NiSnF6 (R-3), -2% uniaxial strain along [0001]; DD-r2SCANH; largest spin moment on one atom: 1.860 μB
Pb2Fe2OS2F2 (I4/mmm), -2% biaxial strain in the (001) plane; r2SCAN+rVV10; largest spin moment on one atom: 3.377 μB
CoCu₂In₂ (P3m1); HSE06 (remark: doubtful); largest spin moment on one atom: 2.093 μB
Cu₂GeO₄ (C2/c), uniaxial ε_[100] = +2.4%, ε⊥ = 0; LDA; largest spin moment on one atom: 0.000 μB [observed: Cu2GeO4 (I41/amd): ordered moment 0.89 μB (for Cu, roughly, at 2 K, by neutron diffraction, on a powder)]
F₆NiRh (R3̄), biaxially strained by +2.4% in the (0001) plane, cell otherwise fixed; r2SCAN; largest spin moment on one atom: 1.802 μB; energy relative to the unstrained cell: 3.276 meV/atom; mean in-plane stress, positive in tension: 1.734 GPa
MoS₅TeV₂ (P3m1); HISS; largest spin moment on one atom: 1.699 μB
GdO₂Rb (R3̄m); PBEsol; largest spin moment on one atom: 6.857 μB
Mn₃V₂O₈ (manganese orthovanadate) (P1̄), at the lattice parameters of Zn₃V₂O₈; PBEsol; largest spin moment on one atom: 3.931 μB [observed: unstrained Mn3V2O8 (Cmce): ordered moment 4 μB (for Mn, 3.04 K, neutron powder diffraction)]
F₆FrRu (R3̄); r2SCAN+SOC; largest spin moment on one atom: 2.178 μB; largest orbital moment on one atom, in size: 0.030 μB
CrLa₂MoO₈ (C2); PBEsol+U; largest spin moment on one atom: 1.980 μB
ZrTiVS6 (P3m1), on the lattice of ZrTiSnS6; HSE06+D3(BJ); largest spin moment on one atom: 1.149 μB
AgAlNi₂O₄ (I4̄2m); PBEsol; largest spin moment on one atom: 1.486 μB
In₆Ti (Fm3̄m), at the lattice parameters of ZrIn₆; r2SCAN (remark: doubtful); largest spin moment on one atom: 0.379 μB
Cu₂NiO₄Zr (P2/m); HSE06; largest spin moment on one atom: 1.738 μB
Mg₂MoO₈Sc₂W (C2/m), uniaxial ε_[010] = +1.5%, ε⊥ = 0; PBEsol (remark: not the ground state); largest spin moment on one atom: 0.971 μB; energy relative to the unstrained cell: 2.392 meV/atom; uniaxial stress, positive in tension: 4.438 GPa
RbCeS2 (R-3m); HSE06; largest spin moment on one atom: 0.983 μB